Calculated properties

Crystal	Symmetry	Case	Method	Remark	Result	expt.
La2RuCuSb4	P-4m2	-	PET-OMat-S (machine-learned potential)	-	E_f -0.63 eV atom⁻¹	-
hexagonal-diamond Ge	P6₃/mmc, #194	under biaxial strain of -3% in the (0001) plane, other dimensions fixed	PET-OMat-S (machine-learned potential)	-	strain energy 21.45 meV atom⁻¹; average in-plane stress (tensile positive) -5.111 GPa	-
OsNi₂Si	Fm3̄m, #225	-	LDA	-	calculated E_gap 0.00 eV	-
Sn₂Ge₃Si₃	P3m1, #156	-	rVV10	doubtful: it includes the strain energy of another functional's geometry	E_f 0.12 eV atom⁻¹	-
Sc2Ge2Te5	P-3m1	-2.25% biaxial strain in the (0001) plane	HSE06	-	calculated minimum direct band gap 1.051 eV	-
MgCdZn₂S₄	Amm2, #38	(010) in-plane biaxial strain of +3.6%	PBEsol	-	directional harmonic mean hole mass ⟨1/mh*⟩⁻¹ 0.398 m_e; strain energy 19.59 meV atom⁻¹; average in-plane stress (tensile positive) 4.153 GPa	-
Sr₂NbRuO₆	P4/mbm, #127	-	SevenNet-0 (machine-learned potential)	-	cell volume per atom 13.1 A^3/atom	-
Ga₄InAs₅	R3m, #160	-	PBE	-	cell volume per atom 24.9 A^3/atom	-
In₄As₂NSb	Pm, #6	-	PBEsol	doubtful: it includes the strain energy of another functional's geometry	E_f 0.02 eV atom⁻¹	-
ZrHfSe₂Te₂	-	isolated sheet, cell parameters taken from ZrTiSe₂Te₂	WC	doubtful	work function φ 4.80 eV	-
HfZr3O8	Amm2	+1% biaxial strain in the (010) plane	HSE06@PBE	-	calculated minimum direct band gap 6.226 eV	-
Hf₂ZrNb₂N₅	R3̄m, #166	under biaxial strain of +2% in the (0001) plane, other dimensions fixed	PBE	-	N(E) within ~0.2 eV of EF 0.418 states/eV per atom; average in-plane stress (tensile positive) 11.29 GPa	-
AgSbSe2	P4/mmm	+0.75% uniaxial strain along [110]	r2SCAN	-	mean strain normal to the load axis -0.162 %	-
Ti4CN3	Cmmm	-	PBEsol	-	cell volume per atom 9.4 A^3/atom	-
CsCNS	Pnma, #62	applied [010]–[001] shear of +3.6%	PBEsol+D3(BJ)	-	electron effective mass m* 0.88 m_e	-
Co₄GeSi₃	R3, #146	(0001) in-plane biaxial strain of +0.75%	GFN1-xTB (tight binding)	-	cell volume per atom 11.7 A^3/atom	-
W3Mo	R-3m	+2% biaxial strain in the (0001) plane	r2SCAN	-	N(E) within ~0.2 eV of EF 0.442 states/eV per atom; mean carrier speed at the Fermi energy 7.881 10⁵ m/s; strain energy 20.66 meV atom⁻¹; average in-plane stress (tensile positive) 10.13 GPa	-
MgZnCl₄	C2/m, #12	under biaxial strain of +1.6% in the (100) plane, other dimensions fixed	HSE06@PBE	-	calculated E_gap 5.72 eV	-
Au₂PdIn₃Sn₆	Cm, #8	-	MACE-MPA-0 (machine-learned potential)	-	cell volume per atom 26.4 A^3/atom	-
AlB7N8	Fmm2	-	rev-vdW-DF2	doubtful: it includes the strain energy of another functional's geometry	E_f -1.15 eV atom⁻¹	-
Ti₂Au₃In₃	Amm2, #38	-	SevenNet-l3i5 (machine-learned potential)	-	cell volume per atom 19.3 A^3/atom	-
CaGa₂Se₄	I4̄, #82	-	r2SCAN	-	electron effective mass m* 0.28 m_e	-
Ta₃NbO₁₀	Pm, #6	(001) in-plane biaxial strain of -1.6%	LDA	-	cell parameter a 3.789 Å; b lattice parameter 3.746 Å; c-axis lattice parameter 13.06 Å; density ρ 7.126 g/cm^3; ⟨dNN⟩ 1.904 Å; shortest Nb–neighbor distance in the first coordination shell 1.865 Å	-
IrSi	P2₁3, #198	-	PET-MAD-S 1.6 (machine-learned potential)	-	cell volume per atom 13.3 A^3/atom	IrSi (Pnma): volume = 13.99 Å³/atom (diffraction)
MgZn₄O₅	P3m1, #156	P3m1-type order, 20% pairs of dissimilar atoms	rigid-ion Morse (force field)	-	cell volume per atom 11.7 A^3/atom	-
Sn₂GeSiS₈	Pmmm, #47	-	SevenNet-0 (machine-learned potential)	doubtful: it relaxed to a cell whose proportions differ from the given one's by over 8%	E_f -0.15 eV atom⁻¹	-
BaSrTi2O6	P4mm	-0.8% biaxial strain in the (001) plane	PBE	-	cell parameter a 5.565 Å; c-axis lattice parameter 4.133 Å; density ρ 5.405 g/cm^3; ⟨dNN⟩ 2.069 Å; shortest O–neighbor distance in the first coordination shell 1.828 Å; first-shell O bond distance (max.) 1.978 Å	-
AlAs	-	(110) in-plane biaxial strain of -3%	PBEsol	-	frequency of the lowest Γ-point optical mode (negative values denote imaginary frequencies) 365.4 1/cm; mean clamped-ion dielectric constant 9.436	unstrained AlAs (zinc-blende, F-43m): electronic permittivity = 8.2
HfTaS₃Se	P3m1, #156	-	PBE+D3(BJ)	-	calculated E_gap 0.00 eV	-
TiN	-	+3% strain along the [001] axis, no transverse cell relaxation	MEAM (force field)	-	frequency of the lowest Γ-point optical mode (negative values denote imaginary frequencies) 381.3 1/cm	-
ZrBeSi	P6₃/mmc, #194	(101̄0) in-plane biaxial strain of +0.75%	r2SCAN	without LO-TO splitting	top zone-centre optical mode 674 1/cm	-
VCr3Si4	R3	+1.6% biaxial strain in the (0001) plane	LDA	-	cell volume per atom 12.0 A^3/atom	-